At the DFT-r2SCAN level, ferrocolumbite (iron(II) niobate) shows an atomic volume of 11.4 Å³/atom. In experiments on it, the volume is 11.43 Å³/atom (diffraction).